DFT results

Ca$_3$PCl$_3$ [No. 221], shear strain of +3.6% between the [110] and [001] directions by DFT (PBEsol) (remark: without LO-TO splitting) -> highest zone-center phonon frequency 278 cm-1
BAs [P63/mmc], +3% uniaxial strain along [11-20] by DFT-LDA (remark: without LO-TO splitting) -> highest zone-center phonon frequency 820 cm-1; vs measured: unstrained BAs (zinc blende, F-43m): highest zone-centre phonon 697.7 cm⁻¹ (single crystal, Raman spectroscopy)
cubic CdTe, +2% biaxial strain parallel to (111), zero out-of-plane strain by bond-order (force field) (remark: without LO-TO splitting) -> highest zone-center phonon frequency 176 cm-1; vs measured: unstrained CdTe (F-43m): highest zone-centre phonon 141 cm⁻¹ (Raman scattering)
CaMoO$_2$S [No. 123] by MACE-MPA-0 (machine-learned potential) (remark: without LO-TO splitting) -> highest zone-center phonon frequency 443 cm-1
In3P2As [Imm2] by MACE-MPA-0 (machine-learned potential) (remark: without LO-TO splitting) -> highest zone-center phonon frequency 310 cm-1
FeCo$_2$Pd [No. 123] by EAM (force field) (remark: without LO-TO splitting) -> highest zone-center phonon frequency 268 cm-1
K$_2$InAs [No. 194] by PET-MAD-S 1.6 (machine-learned potential) (remark: without LO-TO splitting) -> highest zone-center phonon frequency 134 cm-1
Pt$_2$Al$_3$ [No. 164] by DFT (PBE) (remark: without LO-TO splitting) -> highest zone-center phonon frequency 344 cm-1
B2 CoAl [No. 221], 10 GPa by EAM (force field) (remark: without LO-TO splitting) -> highest zone-center phonon frequency 329 cm-1
HfTiO4 [Pc], -0.8% biaxial strain in the (001) plane by PET-OMat-S (machine-learned potential) (remark: without LO-TO splitting) -> highest zone-center phonon frequency 767 cm-1
Ge$_5$Si [No. 44], +0.75% (001) biaxial strain by r2SCAN meta-GGA (remark: without LO-TO splitting) -> highest zone-center phonon frequency 390 cm-1
SiO$_2$ [No. 19] by DFT (PBEsol) (remark: without LO-TO splitting) -> highest zone-center phonon frequency 1184 cm-1; vs measured: SiO2 (P42/mnm): highest zone-centre phonon 966.2 cm⁻¹ (Raman)